Computed values

| Formula | Space group | Case | Functional | Remark | Result | observed |
|---|---|---|---|---|---|---|
| aluminum | - | substitutional lead dopant (PbAl), 6.25% Pb-doped | DFT (PBE) | - | lattice constant a 4.137 Å; mean distance from the doped site to its 12 nearest neighbours 3.024 Å; change in volume per atom 7.165 % | - |
| cubic KBH4 | F-43m | (110) surface, 9.5 Å film | DFT-LDA | - | ionization energy 6.55 eV | - |
| FeLaSi | - | (100) thin film, ca. 8 Å thick, in the ordered crystal's own setting | r²SCAN+rVV10 | - | work function 3.27 eV | - |
| monoclinic ordered W0.25Mo0.75S2 | Cm | - | HSE06 hybrid DFT | - | calculated band gap 1.35 eV | - |
| trigonal Ge2S5SbSc | P3m1 | ultrathin sheet, 1 layer thick | rev-vdW-DF2 | - | mean distance to the nearest neighbour 2.640 Å; height between the outermost atoms 12.48 Å; lattice constant a 3.814 Å | - |
| monoclinic Ge3Sn4 | C2/m | - | DFT (PBE) | doubtful | density of states within about 0.2 eV of the Fermi level 0.465 states/eV per atom | - |
| HfWC | P3m1 | (11-20) surface, 6.2 Å film | DFT (PBE) | - | mean distance to the nearest neighbour 2.103 Å; distance between the film's outermost nuclei 4.756 Å; shortest distance between two atoms 2.000 Å | - |
| tetragonal gallium antimonide | I-4m2 | neutral missing antimony atom (VSb), 32-atom host supercell, Ga-rich regime | SevenNet-0 (machine-learned potential) | - | defect formation energy 0.43 eV | - |
| alpha-quartz silica | - | - | DFT (PBEsol) | - | volume 12.9 Å³/atom | volume 12.55 Å³/atom (diffraction) |
| AgB | P63/mmc | - | r2SCAN meta-GGA | - | lattice constant a 4.340 Å; lattice constant c 3.163 Å; density 7.638 g/cm³; mean distance to the nearest neighbour 2.044 Å; mean distance from B to its 2 nearest neighbours 1.582 Å | - |
| trigonal nickel gallium sulfide | P-3m1 | ultrathin sheet, 1 layer thick | vdW-DF-cx | not the ground state; doubtful: the cell isn't fully relaxed | largest spin moment on one atom 0.903 μB | - |
| trigonal HfSe6SnZr | P3m1 | neutral missing selenium atom (VSe) (site 5 of 6), 36-atom cell, chemical potentials of the pure elements | PET-OMat-S+D3(BJ) (machine-learned potential) | - | defect formation energy 3.45 eV | - |
| trigonal CoCuNi(11-20) surface | P3m1 | 6.3 Å thick film | DFT (PBE) | - | density of states within about 0.2 eV of the Fermi level 1.151 states/eV per atom; spin polarisation near the Fermi level -70.58 %; largest spin moment on one atom 1.879 μB | - |
| indium antimonide | - | - | DFT-LDA | - | volume 33.7 Å³/atom | volume 34.12 Å³/atom (diffraction) |
| monoclinic silicon disulfide | P2_1/c | ultrathin sheet, 1 layer thick | HSE06@PBE | - | calculated smallest direct gap 4.583 eV | - |
| triclinic AlAs5Ga2In2 | P1 | - | DFT-LDA | - | energy of formation -0.32 eV/atom | - |
| monoclinic Cd2MgS4Zn | Cm | - | DFT (PBEsol) | - | lowest optical phonon at the zone centre (negative if imaginary) 48.22 cm⁻¹ | - |
| orthorhombic BaN2Si(001) surface | Cmce | 11.3 Å thick film | HSE06@PBE | - | ionization energy 4.06 eV | - |
| rhombohedral silver(0001) surface | R-3m | 7.3 Å thick film | DFT (PBE) | - | surface energy 0.77 J/m2 | Ag (Fm-3m): mean surface energy 1.14 J/m² |
| trigonal C2SiTa | P3m1 | +1.5% biaxial strain in the (0001) plane, indexed on the ordered cell | DFT (PBEsol) | - | density of states within about 0.4 eV of the Fermi level 0.248 states/eV per atom | - |
| cubic ordered Cs0.75Rb0.25H | Pm-3m | - | DFT (PBEsol) | - | longitudinal speed of sound in a polycrystal 2.486 km/s; transverse speed of sound in a polycrystal 1.509 km/s; elastic Debye temperature 160.3 K | - |
| wurtzite boron nitride(10-10) surface | - | 4.4 Å thick film | PW91 | - | calculated band gap 4.60 eV | bulk BN (hexagonal, P63/mmc): band gap 6.4 eV (approximate) |
| trigonal ordered In0.5Ga0.5P | P3m1 | neutral antisite phosphorus on the indium sublattice (PIn), 36-atom cell, chemical potentials of the pure elements | PBEsol+D3 | doubtful: it includes the strain energy of another functional's geometry | defect formation energy 1.68 eV | - |
| monoclinic Si6TaVZr | P2 | - | MS2 | - | density of states within about 0.4 eV of the Fermi level 0.289 states/eV per atom | - |